Q: What does GGA-PBE give for Zr2NbN3 (P-3m1, no. 164)?
A: The length of lattice vector a is 3.207 angstrom and the lattice parameter c is 7.851 angstrom.

Task: estimate the r²SCAN result for Mg2CdZnO4 (Cm, no. 8).
Answer: length of lattice vector a 12.10 angstrom, unit cell dimension b 3.329 angstrom and lattice parameter c 5.798 angstrom

Q: What does GGA-PBEsol give for MgZn5O6 (Cm, no. 8)?
A: The length of lattice vector a is 11.81 angstrom, the unit cell dimension b is 3.246 angstrom and the lattice parameter c is 7.642 angstrom.

Task: estimate the GGA-PBE result for sulvanite-type copper tantalum sulfide (P-43m, no. 215).
Answer: length of lattice vector a 5.555 angstrom, ρ_calc 4.841 g/cc, mean NN distance 2.341 angstrom and average distance between S and its 4 nearest neighbours 2.363 angstrom
In the lab, it shows a = 5.514 Å (powder).

Q: What does GGA-PBEsol give for In_Sn in SnGeO4 (Cmmm, no. 65) (1 in 4)?
A: The length of lattice vector a is 6.486 angstrom, the unit cell dimension b is 6.622 angstrom, the lattice parameter c is 3.057 angstrom, the ⟨dNN⟩ (dopant site, 6-fold coordination) is 2.109 angstrom and the atomic volume change ΔΩ/Ω0 is 1.527 %.

Q: What does GGA-PBEsol give for CdP2 (cadmium diphosphide) (I4122, no. 98)?
A: The length of lattice vector a is 7.671 angstrom and the lattice parameter c is 4.434 angstrom.
In the lab, it shows a = 7.683, c = 4.46 Å (X-ray diffraction).

Task: estimate the GGA-PBE result for CoPt2NiSi2 (R3m, no. 160).
Answer: length of lattice vector a 3.850 angstrom, lattice parameter c 19.56 angstrom, ρ_calc 11.19 g/cc, mean NN distance 2.308 angstrom and minimum nearest-neighbour distance 2.257 angstrom

Task: estimate the GGA-PBE result for GeSiO4 (P21, no. 4).
Answer: length of lattice vector a 5.064 angstrom, unit cell dimension b 5.100 angstrom, lattice parameter c 7.135 angstrom, ρ_calc 2.968 g/cc, mean NN distance 1.685 angstrom and cell angle beta (conventional cell) 90.28 °

Q: What does GGA-PBE give for GeSi5 (I-4m2, no. 119)?
A: The length of lattice vector a is 3.904 angstrom, the lattice parameter c is 16.55 angstrom, the ρ_calc is 2.806 g/cc, the mean NN distance is 2.383 angstrom and the d_min (non-H atoms only) is 2.375 angstrom.

Task: estimate the GGA-PBE result for Mg4P2Se (P4/mmm).
Answer: length of lattice vector a 5.372 angstrom and lattice parameter c 5.267 angstrom

Task: estimate the GGA-PBEsol result for HfNiGe2 (Pmn21, no. 31).
Answer: length of lattice vector a 3.877 angstrom, unit cell dimension b 5.974 angstrom, lattice parameter c 5.400 angstrom, ρ_calc 10.15 g/cc, mean NN distance 2.465 angstrom and minimum nearest-neighbour distance 2.390 angstrom

Task: estimate the GGA-PBE result for Bi substituting for Ti (site 2 of 2) in TaNbTiN3 (P-6m2) (16.7% Bi).
Answer: length of lattice vector a 2.996 angstrom, lattice parameter c 16.59 angstrom, ⟨dNN⟩ (dopant site, 6-fold coordination) 2.403 angstrom and atomic volume change ΔΩ/Ω0 3.480 %

Q: What does r²SCAN give for TaWN2 (Pmm2)?
A: The length of lattice vector a is 2.876 angstrom, the unit cell dimension b is 2.900 angstrom and the lattice parameter c is 5.017 angstrom.

Task: estimate the GGA-PBEsol result for a slab cut parallel to the (101) plane of Th2Cu (about 9 Å thick).
Answer: length of lattice vector a 5.823 angstrom, unit cell dimension b 5.823 angstrom, mean NN distance 2.873 angstrom and thickness between the outermost atoms 7.109 angstrom

Q: What does GGA-PBE give for Sr2TlAsI2 (P-6m2, no. 187) (under +0.75% of biaxial strain in the (0001) plane (on the ordered crystal's own axes))?
A: The length of lattice vector a is 4.601 angstrom and the lattice parameter c is 12.91 angstrom.

Task: estimate the DFT-LDA result for S substituting for N (site 1 of 4) in Mg2GeSiN4 (Pc) (1 in 16).
Answer: length of lattice vector a 5.132 angstrom, unit cell dimension b 5.453 angstrom, lattice parameter c 8.314 angstrom, ⟨dNN⟩ (dopant site, 4-fold coordination) 2.335 angstrom and atomic volume change ΔΩ/Ω0 4.459 %

Task: estimate the r²SCAN result for 4H-SiC (P63mc).
Answer: length of lattice vector a 3.077 angstrom, lattice parameter c 10.07 angstrom, ρ_calc 3.225 g/cc, mean NN distance 1.884 angstrom and d_min (non-H atoms only) 1.883 angstrom
Measurements on it find a = 3.07 Å (4H) and a density of 3.2 g/cm³ (4-layer polytype, ceramic, sintered, mixed 4H/6H, powder with 1.69 wt% O).

Q: What does r²SCAN give for Th2Sn3Bi3 (R-3m, no. 166)?
A: The length of lattice vector a is 6.862 angstrom and the lattice parameter c is 16.82 angstrom.

Q: What does GGA-PBE give for VOTe (Cmmm)?
A: The length of lattice vector a is 6.419 angstrom, the unit cell dimension b is 10.07 angstrom, the lattice parameter c is 3.114 angstrom, the ρ_calc is 6.420 g/cc, the mean NN distance is 2.207 angstrom and the minimum nearest-neighbour distance is 1.927 angstrom.

Q: What does PBE+D3(BJ) give for HfTaSe4 (P2/m, no. 10)?
A: The length of lattice vector a is 6.076 angstrom, the unit cell dimension b is 3.560 angstrom, the lattice parameter c is 6.194 angstrom, the ρ_calc is 8.369 g/cc, the mean NN distance is 2.613 angstrom and the cell angle beta (conventional cell) is 90.06 °.

Task: estimate the GGA-PBEsol result for Zn_Pt in L12-ordered NiPt3 (4.17% Zn).
Answer: length of lattice vector a 3.819 angstrom, ⟨dNN⟩ (dopant site, 12-fold coordination) 2.677 angstrom and atomic volume change ΔΩ/Ω0 -0.475 %

Task: estimate the GGA-PBE result for orthorhombic dimolybdenum carbide.
Answer: length of lattice vector a 4.747 angstrom, unit cell dimension b 6.051 angstrom, lattice parameter c 5.215 angstrom, ρ_calc 9.041 g/cc, mean NN distance 2.100 angstrom and minimum nearest-neighbour distance 2.100 angstrom
When it is measured, a = 4.733, b = 6.029, c = 5.205 Å (orthorhombic beta phase, 300 K, Pbcn setting, powder XRD, on the paper's own axes) and the density is 9.18 g/cm³ (β, orthorhombic).

Task: estimate the GGA-PBEsol result for layered perovskite potassium tetrafluoromanganate(II).
Answer: length of lattice vector a 4.158 angstrom and lattice parameter c 13.11 angstrom
Measurements on it find a = 4.2 Å (tetragonal, X-ray powder diffraction).

Q: What does r²SCAN give for Ce_Si (site 2 of 5) in Si5GeN8 (Cc, no. 9) (1 in 10)?
A: The length of lattice vector a is 7.939 angstrom, the unit cell dimension b is 13.91 angstrom, the lattice parameter c is 5.723 angstrom, the ⟨dNN⟩ (dopant site, 4-fold coordination) is 2.174 angstrom and the atomic volume change ΔΩ/Ω0 is 5.107 %.

Q: What does rev-vdW-DF2 give for Mo4SSe4Te3 (P3m1, no. 156)?
A: The length of lattice vector a is 3.370 angstrom and the lattice parameter c is 26.57 angstrom.

Q: What does GGA-PBEsol give for Zn2SSe (Pmc21, no. 26)?
A: The length of lattice vector a is 3.881 angstrom, the unit cell dimension b is 6.723 angstrom, the lattice parameter c is 6.373 angstrom, the ρ_calc is 4.830 g/cc, the mean NN distance is 2.352 angstrom and the average distance between S and its 4 nearest neighbours is 2.330 angstrom.

Q: What does GGA-PBE give for tetragonal LaC2 (I4/mmm)?
A: The length of lattice vector a is 3.948 angstrom and the lattice parameter c is 6.574 angstrom.
In experiments on LaC2 (I4/mmm), a = 3.94, c = 6.572 Å (body-centred tetragonal).

Q: What does PBE+D3(BJ) give for As_Se (site 5 of 6) in W3MoS2Se6 (Pm, no. 6) (1 in 12)?
A: The length of lattice vector a is 5.628 angstrom, the unit cell dimension b is 3.253 angstrom, the lattice parameter c is 12.54 angstrom, the ⟨dNN⟩ (dopant site, 3-fold coordination) is 2.542 angstrom and the atomic volume change ΔΩ/Ω0 is -0.590 %.

Task: estimate the GGA-PBEsol result for thortveitite-type cadmium pyroarsenate.
Answer: length of lattice vector a 6.983 angstrom, unit cell dimension b 9.098 angstrom, lattice parameter c 4.906 angstrom, ρ_calc 5.293 g/cc, mean NN distance 1.800 angstrom and cell angle beta (conventional cell) 101.6 °
As measured, Cd2As2O7 (C2/m) has a = 6.945, b = 9.037, c = 4.853 Å (X-ray diffraction, on the paper's own axes).

Task: estimate the GGA-PBE result for Ni2In3 (P-3m1, no. 164).
Answer: length of lattice vector a 4.434 angstrom and lattice parameter c 5.365 angstrom
As measured, it has a = 4.387, c = 5.295 Å (diffraction).

Task: estimate the r²SCAN result for Cu_Be in Cd3BeS2Se2 (Cmm2, no. 35) (1 in 4).
Answer: length of lattice vector a 8.099 angstrom, unit cell dimension b 8.217 angstrom, lattice parameter c 5.771 angstrom, ⟨dNN⟩ (dopant site, 4-fold coordination) 2.363 angstrom and atomic volume change ΔΩ/Ω0 1.085 %

Task: estimate the PBE+D3(BJ) result for P_S (site 4 of 6) in WMo3S6Se2 (P3m1, no. 156) (1 in 18).
Answer: length of lattice vector a 3.187 angstrom, lattice parameter c 24.27 angstrom, ⟨dNN⟩ (dopant site, 3-fold coordination) 2.414 angstrom and atomic volume change ΔΩ/Ω0 -0.505 %